Task: estimate the vdW-DF-cx result for NbW$_{3}$O$_{8}$ (Cmmm) (+4.5% uniaxial strain along [001]) (remark: doubtful: the cells may differ in a second way, such as a distortion that only some of them made, so their differences needn't come from the stated change).
Answer: density of states within about 0.4 eV of the Fermi level 0.410 states/eV per atom

Q: What does HSE06 give for rock-salt CaO (Fm-3m) (+2% biaxial strain in the (001) plane)?
A: The theoretical smallest direct gap is 5.724 eV.
In the lab, unstrained CaO (NaCl type, Fm-3m) shows a smallest direct gap of 6.88 eV (single crystal, 2 K, direct gap at X point).

Task: estimate the PBEsol result for HfZrO4 (P21) (-2.4% biaxial strain in the (001) plane).
Answer: volume 11.2 Å³ per atom

Task: estimate the PBE result for Ba$_{2}$SnTiO$_{6}$ (Pmm2) (on the lattice of Pb2SnTiO6) (remark: without LO-TO splitting).
Answer: top optical phonon 724 cm⁻¹

Task: estimate the PET-OMat-S (machine-learned potential) result for PbSnSSe (R3m).
Answer: bulk modulus 37 GPa

Task: estimate the PBEsol result for Cu6S4SeTe (P3m1).
Answer: density 5.364 g/cm³, mean distance to the nearest neighbour 2.249 Å, lattice constant a 3.685 Å and mean distance from the Cu site to its 4 nearest neighbours 2.300 Å

Q: What does r2SCAN give for Sn6SSe3Te2 (C2/m) (-2.4% biaxial strain in the (001) plane)?
A: The lattice constant a is 18.40 Å, the lattice constant b is 4.215 Å, the lattice constant c is 8.767 Å, the density is 6.174 g/cm³, the mean distance to the nearest neighbour is 2.959 Å and the shortest distance from Te to its first shell of neighbours is 3.051 Å.

Task: estimate the PBEsol+D3 result for CsGeCl$_{3}$ (R3m) (remark: doubtful: this method may have relaxed the cell to another structure than the given one).
Answer: elastic constant C33 42.54 GPa, elastic constant C44 22.09 GPa, Poisson's ratio (Hill average) 0.230, longitudinal speed of sound in a polycrystal 3.720 km/s, transverse speed of sound in a polycrystal 2.204 km/s and elastic Debye temperature 238.0 K

Task: estimate the PBEsol result for GaBAs2 (P3m1).
Answer: density of states within about 0.2 eV of the Fermi level 0.060 states/eV per atom, shear modulus (Hill average) 59.72 GPa, Young's modulus (Hill average) 147.2 GPa, elastic constant C11 166.7 GPa, elastic constant C12 53.32 GPa and elastic constant C13 36.54 GPa

Task: estimate the PET-OMat-S (machine-learned potential) result for rock-salt ZrO (Fm-3m).
Answer: volume 12.2 Å³ per atom
Experimentally, it has a volume of 12.33 Å³/atom (diffraction).

Q: What does LDA give for CdI2-type PtSe$_{2}$ (+1% biaxial strain in the (0001) plane)?
A: The lowest optical phonon at the zone centre (negative if imaginary) is 167.1 cm⁻¹.

Task: estimate the r2SCAN result for Sr4Ni9O17 (C2).
Answer: net moment 0.47 μB per atom

Q: What does LDA give for ordered Ga$_{0.75}$Al$_{0.25}$Sb (Amm2) (-2% uniaxial strain along [010])?
A: The longest distance from Ga to its first shell of neighbours is 2.631 Å and the mean transverse strain is 0.495 %.

Q: What does PBEsol give for LiScN2Br2 (P21/c)?
A: The mean distance from the Br site to its 3 nearest neighbours is 2.681 Å.

Task: estimate the PBE result for Cu$_{7}$In$_{3}$ (C2) (+2% uniaxial strain along [010]).
Answer: lattice constant a 9.277 Å, lattice constant b 4.895 Å, lattice constant c 7.278 Å, density 8.679 g/cm³, mean distance to the nearest neighbour 2.643 Å and shortest distance from In to its first shell of neighbours 2.669 Å

Task: estimate the LDA result for ordered MgPbSe$_{1.5}$Te$_{0.5}$ (P3m1).
Answer: hole mass (harmonic mean over directions) 0.959 m_e